Computed values

When ScHfGa in P4/nmm, tetragonal (in the ScHfSn lattice) is calculated with v2-sregTM, the theoretical band gap is 0.00 eV.

We ran r²SCAN on Ni2Cu4Al9 in P-3m1, trigonal (under an applied pressure of 15 GPa) and found that its theoretical band gap is 0.00 eV.

We ran vdW-DF-C09 on Ag2Cu5 in I4/mmm, tetragonal (optimized from an Immm cell) and found that its theoretical band gap is 0.00 eV.

When MnRu2Co in I4/mmm, tetragonal (in the MnFe2Co lattice) is calculated with r²SCAN, the theoretical band gap is 0.00 eV.

We ran HSE06 on Na2AgTl3S6 in C2/m and found that its theoretical band gap is 1.02 eV.

We ran HSE06 on CdHgV2O6 in P1, triclinic and found that its theoretical band gap is 2.21 eV.

We ran LAK on Si2CGe in Cm, monoclinic and found that its theoretical band gap is 0.00 eV.

When Na2ScTiO4 in P2/m, monoclinic (in the Na2ScCrO4 lattice) is calculated with r²SCAN, the theoretical band gap is 0.00 eV.

When HfZr5C6 in P6/mmm, hexagonal is calculated with TM, the theoretical band gap is 0.00 eV.

When YDS (Y2Si2O7) in Fd-3m, cubic (ε_[110] = -1%, uniaxial) is calculated with HSE06, the theoretical band gap is 6.67 eV.

When La3Ga5SnO14 in P321 (-2% biaxial strain in the (0001) plane) is calculated with r²SCAN, the theoretical band gap is 4.14 eV. In experiments on unstrained La3Ga5SnO14 (P321), the band gap is 4.6 eV (UV-vis absorption edge).

When CoGaGe in Pnma, orthorhombic (-0.75% (001) biaxial strain) is calculated with vdW-DF-cx, the theoretical band gap is 0.00 eV.

When KCu4Bi3 in P4/mmm, tetragonal is calculated with r²SCAN, the theoretical band gap is 0.00 eV.

We ran HSE06 on Zr2Ni12Si7 in P-3, trigonal (-2.4% (11-20) biaxial strain) and found that its theoretical band gap is 0.00 eV.

When Sr2FeAsO6 in I4/m (spins ferromagnetic) is calculated with HSE06, the theoretical band gap is 2.54 eV.

We ran optPBE-vdW on C10H4F2O2S in Pnma, orthorhombic and found that its theoretical band gap is 3.24 eV.

We ran HSE06 on chalcopyrite MgSiP2 in I-42d (+0.5% uniaxial strain along [100]) and found that its theoretical band gap is 1.98 eV. As measured, unstrained MgSiP2 (chalcopyrite, I-42d) has a band gap of 2.03 eV.

When Sr2Mn2OSe2F2 in I4/mmm, tetragonal (AFM, alternating (101) planes) is calculated with BEEF-vdW, the theoretical band gap is 0.46 eV.

When LuAgP2 in P4/nmm, tetragonal (in the LuCuP2 lattice) is calculated with r²SCAN, the theoretical band gap is 0.00 eV.

When Ga3B2Sb5 in I-4m2, tetragonal is calculated with LDA (remark: doubtful: the gap is so narrow that the bands may be crossed or inverted), the theoretical band gap is 0.04 eV.

We ran HSEsol on Mn3Co2PtNi2 in Fmm2, orthorhombic (+1.2% (001) biaxial strain) and found that its theoretical band gap is 0.00 eV.

When BeCdSnO4 in I-4, tetragonal is calculated with mTASK, the theoretical band gap is 3.37 eV.

We ran r²SCAN on SnAl2GeP4 in Amm2 (Amm2 order with 100% unlike pairs) and found that its theoretical band gap is 0.00 eV.

We ran r2SCAN-L on LiO2 in Pa-3 (at 2.5 GPa) and found that its theoretical band gap is 0.00 eV.